Simulation summary

Ba6SnO8 (Fm-3m)
functional: HSE06
ΔH<sub>f</sub>: -2.47 eV per atom

Ag2 U1 (Cmcm)
functional: SevenNet-0 (machine-learned potential)
bulk modulus B: 74 GPa

InAlSe3 (Cmc21)
functional: PET-OMAD-S+D3(BJ) (machine-learned potential)
ΔH<sub>f</sub>: -0.61 eV per atom

Br2 Ge1 La2 (P-3m1)
functional: LAK
electron effective mass: 0.39 m₀

In4Ga2Te3Se3 (P3m1), at 4 GPa
functional: HSE06+D3
theoretical direct band gap: 1.071 eV

Y6WO12 (R-3), +2% uniaxial strain along [0001], other dimensions held
functional: HSE06
theoretical direct band gap: 4.753 eV
E<sub>strain</sub>: 4.018 meV atom⁻¹
uniaxial stress (tension positive): 4.947 GPa

C6H16O14 (P-1), -1% biaxial strain in the (001) plane
functional: rVV10
volume: 7.3 Å^3/atom
experiment: unstrained C6H16O14 (P-1): volume 7.50 Å³/atom (295 K, diffraction)

Ti2WMn3 (P4/mmm)
functional: PBEsol
near-Fermi-level density of states (DOS, window half-width ≈ 0.2 eV): 0.654 states/eV per atom
spin polarisation near the Fermi level: -21.15 %
G<sub>VRH</sub>: 99.78 GPa
Young's modulus (Voigt–Reuss–Hill average): 261.6 GPa
elastic stiffness coefficient c<sub>11</sub>: 440.2 GPa
elastic stiffness coefficient c<sub>12</sub>: 142.0 GPa

C<sub>6</sub>H<sub>28</sub>N<sub>6</sub>S<sub>6</sub>Pb<sub>2</sub> (P-1)
functional: r2SCAN
remark: doubtful: the cell isn't fully relaxed
ΔH<sub>f</sub>: -0.25 eV per atom

C5 Si4 Ti1 (R3m)
functional: MACE-MPA-0 (machine-learned potential)
remark: without LO-TO splitting
ω<sub>max</sub>(Γ): 814 1/cm

F6 Os1 Sr1 (R-3)
functional: HISS
net spin moment: 0.25 μB/atom

Au3 Ge1 (Pm-3m)
functional: LDA
volume: 17.1 Å^3/atom